First-principles data

Ag2CoO5 (C2/c), (20-1) surface plane / DFT (r2SCAN) / surface energy 0.1 J/m²
Ni2B (I4/mcm), (332) surface plane, without spin polarization / DFT (r2SCAN) / surface energy 2.5 J/m²
BaLaZnRuO6 (P1) / DFT (r2SCAN) / largest atomic moment 1.53 μB / magnetisation 0.00 T / lead of parallel spins over the best other order -22 meV per magnetic atom
CrRhAs (P-62m) / DFT (r2SCAN) / density 8.51 g/cm³ / energy above competing phases -38 meV/atom / cohesive energy 4.37 eV/atom / states at Fermi level 0.35 per eV per atom
WSe7F48 (R-3) / HSE06+D3 / volume 15 Å³ per atom
Ba3PtZn2 (Pnma) / DFT (r2SCAN) / density 6.03 g/cm³ / energy above competing phases 49 meV/atom / cohesive energy 2.89 eV/atom / states at Fermi level 0.62 per eV per atom
BiTeSe4 (P2/m) / optB86b-vdW / energy of formation -0.1 eV per atom
MgAgAl (Amm2), (111) surface / DFT (r2SCAN) / surface energy 1.0 J/m²
Cu3Se2S (Imm2) / r2SCAN+rVV10 / shear modulus 13 GPa / Young's modulus 36 GPa
sulvanite Cu3NbSe4 (P-43m), (110) surface / DFT (r2SCAN) / surface energy 0.6 J/m²
CaSn2O3 (Pcca) / r2SCAN+rVV10 / volume 21 Å³ per atom
ZrGeTe3 (Pnma) / r2SCAN+rVV10 / density 5.71 g/cm³ / energy above competing phases 57 meV/atom / cohesive energy 4.13 eV/atom
KSn(SO4)F (P-1) / the study of doping limits (r2SCAN, against HSE06's band edges) / p-type doping limit above the valence-band top 0.89 eV
Zr2GeN (P63/mmc) / DFT-PBEsol / computed band gap 0.0 eV
Hg3CdSe4 (Pmn21) / r2SCAN+rVV10 / energy of formation -0.3 eV per atom
Sc2NiAl8 (P4/mmm), He in an interstitial position (He_i) / DFT (r2SCAN) / binding energy of one added He atom -1.68 eV / volume that one added He atom takes up 5.0 Å³ / change of the cell's net moment with one He atom added 0.00 μB
B2 NiSi (Pm-3m) / r2SCAN, from the Fermi surface / mean plasma frequency 5.91 eV [measured: NiSi (Pnma): plasma energy 3.8 eV (Drude fit to optical constants)]
AgZn3InS5 (P1), neutral missing Ag atom (V_Ag), Ag-rich / r2SCAN+rVV10 / defect formation energy 1.2 eV
VCl3·6H2O (R-3c) / r2SCAN+rVV10 / bulk modulus 27 GPa
Mn2Co3Si (P63/mmc) / DFT (r2SCAN) / largest atomic moment 3.73 μB / magnetisation 1.99 T / size of the spin polarisation at Fermi level 48 % / lead of parallel spins over the best other order 53.1 meV per magnetic atom
Sc2SiSe (Cmcm) / r2SCAN+rVV10 / net moment 0.0 μB per atom
Mg3ZnTe4 (I-42m), (001) surface plane / r2SCAN+rVV10 / surface energy 0.6 J/m²
TbFe6Ga6 (Immm) / DFT (r2SCAN) / energy of formation -0.3 eV per atom
Ti6ON2 (Pnnm) / r2SCAN+rVV10 / density 5.03 g/cm³ / energy above competing phases 9 meV/atom / cohesive energy 6.33 eV/atom / states at Fermi level 0.35 per eV per atom
BiScS3 (P21/m) / r2SCAN+rVV10 / net moment 0.0 μB per atom
AgGa2AsSe2 (I-4m2) / r2SCAN+rVV10 / density 5.57 g/cm³ / energy above competing phases 24 meV/atom / cohesive energy 3.42 eV/atom
argyrodite Cu7PS6 (P213) / a calculation of effective masses (r2SCAN on HSE06's structure, without spin-orbit coupling) / holes' distance to the next band at their edge 0.00 eV
BaZnO2 (P3121) / hybrid DFT (HSE06) / computed band gap 4.0 eV
Cu2GeTe2Se (Imm2), (100) surface plane / r2SCAN+rVV10 / work function 5.2 eV
Nb6PdGa (Pm-3), (111) surface plane / DFT (r2SCAN) (remark: on (111), next to Nb) / barrier to splitting adsorbed N2 in r2SCAN 0.34 eV / energy of N2's fragments side by side in r2SCAN -4.30 eV / transition-state energy for splitting N2 in r2SCAN -1.970 eV
AlSb (F-43m), (210) surface / r2SCAN+rVV10 / surface energy 1.0 J/m²
Sr2AlSbO6 (I4/m) / DFT (r2SCAN) / hole self-trapping energy 0.232 eV / depth of the self-trapped hole's level 1.10 eV